## α-quartz GeO₂ (P3₂21, No. 154), point defect Al_Ge, 16.7% Al
PBEsol results
lattice constant a: 5.006 Å
lattice constant c: 5.716 Å
average distance from the dopant site to its 4 nearest neighbors: 1.765 Å
volume change per atom: 1.536 %

## ZnHfO3 (R3c)
r2SCAN results
lattice constant a: 5.274 Å
lattice constant c: 14.29 Å
density ρ: 8.451 g/cm^3
mean nearest-neighbor separation: 2.004 Å

## In2TeS (Pmn21)
PBE results
lattice constant a: 4.243 Å
unit-cell parameter b: 5.234 Å
lattice constant c: 11.10 Å
density ρ: 5.245 g/cm^3
mean nearest-neighbor separation: 2.639 Å
shortest interatomic contact: 2.542 Å

## Cu₃MgS₂Se₂ (P3m1, No. 156), point defect Bi_Mg, 1 in 4
r2SCAN results
lattice constant a: 3.816 Å
lattice constant c: 12.94 Å
average distance from the dopant site to its 4 nearest neighbors: 2.641 Å
volume change per atom: 2.172 %

## hexagonal LuSi₂
PBE results
lattice constant a: 4.085 Å
lattice constant c: 3.782 Å
density ρ: 7.024 g/cm^3
mean nearest-neighbor separation: 2.580 Å
shortest interatomic contact: 2.358 Å
experiment: a = 3.74, c = 4.04 Å (diffraction); LuSi2 (phase not stated): density = 7.8 g/cm³ (X-ray)

## PdScSb (Imm2, No. 44), point defect Au_Pd, under +0.75% of biaxial strain in the (110) plane (on the ordered crystal's own axes), 1 in 8
PBEsol results
lattice constant a: 4.448 Å
unit-cell parameter b: 4.482 Å
lattice constant c: 6.339 Å
average distance from the dopant site to its 8 nearest neighbors: 2.791 Å
volume change per atom: 0.537 %

## ZnGaInO₄ (Cm, No. 8)
PBEsol results
lattice constant a: 5.746 Å
unit-cell parameter b: 3.318 Å
lattice constant c: 8.810 Å
density ρ: 6.359 g/cm^3
mean nearest-neighbor separation: 1.985 Å
mean In–neighbor distance (6 nearest neighbors): 2.193 Å
experiment: ZnGaInO4 (amorphous): density = 5.9 g/cm³ (film, X-ray reflectivity)

## Sn₂PbAu₂Mg (R3m, No. 160), point defect Bi_Pb, 1 in 4
PBEsol results
lattice constant a: 4.605 Å
lattice constant c: 23.77 Å
average distance from the dopant site to its 10 nearest neighbors: 3.229 Å
volume change per atom: -0.109 %

## GaLiTe₂ (R3m, No. 160)
PBEsol results
lattice constant a: 4.338 Å
lattice constant c: 21.40 Å

## NiIrGeSi (Pmn2₁, No. 31)
PBE results
lattice constant a: 3.542 Å
unit-cell parameter b: 5.350 Å
lattice constant c: 6.025 Å
density ρ: 10.23 g/cm^3
mean nearest-neighbor separation: 2.388 Å
shortest interatomic contact: 2.356 Å

## ZnCd₂SSe₂ (I-4m2, No. 119)
r2SCAN results
lattice constant a: 4.149 Å
lattice constant c: 17.82 Å
density ρ: 5.200 g/cm^3
mean nearest-neighbor separation: 2.510 Å
shortest interatomic contact: 2.473 Å

## Ta₂O₅ (Cmmm, No. 65), point defect Hf_Ta, 1 in 8
PBEsol results
lattice constant a: 3.862 Å
unit-cell parameter b: 13.07 Å
lattice constant c: 3.880 Å
average distance from the dopant site to its 6 nearest neighbors: 2.060 Å
volume change per atom: 1.202 %